Computed values

| Crystal | Space group | System | measured | Theory | Remark | Result |
|---|---|---|---|---|---|---|
| YCu | Pm-3m | - | formation enthalpy -39 kJ/mol | PBE | - | E_form -0.25 eV/atom |
| Ag1 Cs2 S4 V1 | Fddd, orthorhombic | on the r2SCAN+rVV10 structure | - | HLE17 | - | calculated Eg^dir 1.70 eV |
| triclinic Ag2Mo2O7 | - | - | a = 6.091, b = 7.459, c = 7.667 Å (single crystal, 150 K, single-crystal XRD, on the paper's own axes) | HSE06 | it relaxed far from the starting structure | length of lattice vector a 6.036 angstrom; lattice parameter b 7.702 angstrom; unit cell dimension c 7.700 angstrom; unit-cell parameter α 117.19 deg; unit cell parameter beta 91.74 deg; γ 95.65 deg |
| K1 Lu1 O8 W2 | C2/c, monoclinic | - | - | HSE06+D3 | the highest of several in any direction | ωLO(Γ) 979 cm^-1 |